First-principles data

Pd₆Si in #123, 2 GPa | r2SCAN | a 3.900 Å | cell parameter along the c axis 6.862 Å | theoretical density 10.61 g cm⁻³ | average nearest-neighbor distance ⟨dNN⟩ 2.507 Å | shortest Pd–neighbor distance in the first coordination shell 2.406 Å | maximum distance from Pd to its first-shell neighbors 2.809 Å
MnNi₂Sb in #221 | PBEsol | a 6.046 Å | theoretical density 8.839 g cm⁻³ | average nearest-neighbor distance ⟨dNN⟩ 2.523 Å | shortest Ni–neighbor distance in the first coordination shell 2.424 Å | maximum distance from Ni to its first-shell neighbors 2.812 Å
V₂TiHfN₄ in #25, +0.8% [001] uniaxial strain | r2SCAN | a 3.018 Å | b 4.271 Å | cell parameter along the c axis 6.055 Å | theoretical density 8.178 g cm⁻³ | average nearest-neighbor distance ⟨dNN⟩ 2.082 Å | shortest Ti–neighbor distance in the first coordination shell 2.060 Å
Sn2Ge2Si3 in R3m | r2SCAN | a 4.123 Å | cell parameter along the c axis 70.80 Å | theoretical density 4.463 g cm⁻³ | average nearest-neighbor distance ⟨dNN⟩ 2.459 Å
AuFeClBr3 in P1 | HSE06+D3 | a 5.743 Å | b 6.207 Å | cell parameter along the c axis 7.017 Å | theoretical density 4.339 g cm⁻³ | average nearest-neighbor distance ⟨dNN⟩ 2.312 Å
Ag₂CaS₂ in #164 | HSE06 | a 4.199 Å | cell parameter along the c axis 6.842 Å | theoretical density 5.085 g cm⁻³ | average nearest-neighbor distance ⟨dNN⟩ 2.681 Å | shortest Ca–neighbor distance in the first coordination shell 2.876 Å | maximum distance from Ca to its first-shell neighbors 2.876 Å
V₂Sr₃O₈ in #5 | PBEsol | a 9.679 Å | b 5.577 Å | cell parameter along the c axis 7.415 Å | theoretical density 4.538 g cm⁻³ | average nearest-neighbor distance ⟨dNN⟩ 1.882 Å | angle between the a and c axes of the conventional cell 115.7 degrees
triple perovskite Nb₂CoBa₃O₉ | PBEsol | a 5.718 Å | cell parameter along the c axis 7.023 Å | theoretical density 6.686 g cm⁻³ | average nearest-neighbor distance ⟨dNN⟩ 2.153 Å | shortest Nb–neighbor distance in the first coordination shell 1.930 Å | maximum distance from Nb to its first-shell neighbors 2.072 Å; vs expt.: a = 5.774, c = 7.085 Å (powder, 295 K, X-ray diffraction)